Computed values

Task: estimate the DFT (PBE) result for YSc2N3 (space group C2/m).
Answer: mean atomic volume 12.6 A^3/atom

Q: What does MACE-MPA-0 (machine-learned potential) give for ordered Sc0.75Al0.25N (space group Pmmm) ((100)-plane biaxial strain: -0.75%)?
A: The mean atomic volume is 10.7 A^3/atom.

Task: estimate the MACE-MPA-0 (machine-learned potential) result for ZrNiAl-type HfRuP.
Answer: mean atomic volume 15.0 A^3/atom

Q: What does DFT (PBEsol) give for Ta2Te5 (space group I4/mmm)?
A: The mean atomic volume is 49.8 A^3/atom.

Q: What does optB88-vdW give for Y2PbTiO6 (space group R32)?
A: The mean atomic volume is 15.1 A^3/atom.

Q: What does SevenNet-0 (machine-learned potential) give for RbLaTiNbO6 (space group F-43m)?
A: The mean atomic volume is 13.0 A^3/atom.

Q: What does SevenNet-0 (machine-learned potential) give for Ti4AlSiC2 (space group Pm) (at a pressure of 10 GPa)?
A: The mean atomic volume is 12.4 A^3/atom.

Task: estimate the DFT (PBE) result for A15 Nb3Sn (space group Pm-3n).
Answer: mean atomic volume 18.8 A^3/atom
In the lab, it shows a volume of 18.64 Å³/atom (diffraction).

Task: estimate the PET-OMAD-S (machine-learned potential) result for cubic zirconium nitride (uniaxial strain ε = -1% along [110]).
Answer: mean atomic volume 11.7 A^3/atom
In the lab, unstrained ZrN (Fm-3m) shows a volume of 11.99 Å³/atom (diffraction).

Q: What does PBE+D3(BJ) give for HfGeTe4 (space group Cmc2_1) ((010)-plane biaxial strain: -0.75%)?
A: The mean atomic volume is 27.8 A^3/atom.
Experimentally, unstrained HfGeTe4 (Cmc21) has a volume of 29.03 Å³/atom (290 K, diffraction).

Q: What does DFT (PBE) give for Fe (space group I4/mmm) (-1% biaxial strain in the (001) plane)?
A: The mean atomic volume is 10.6 A^3/atom.
When unstrained Fe (Im-3m) is measured, the volume is 11.70 Å³/atom (8 K, diffraction).

Q: What does DFT (PBE) give for BeAl (space group P-6m2) (at a pressure of 6 GPa)?
A: The mean atomic volume is 12.1 A^3/atom.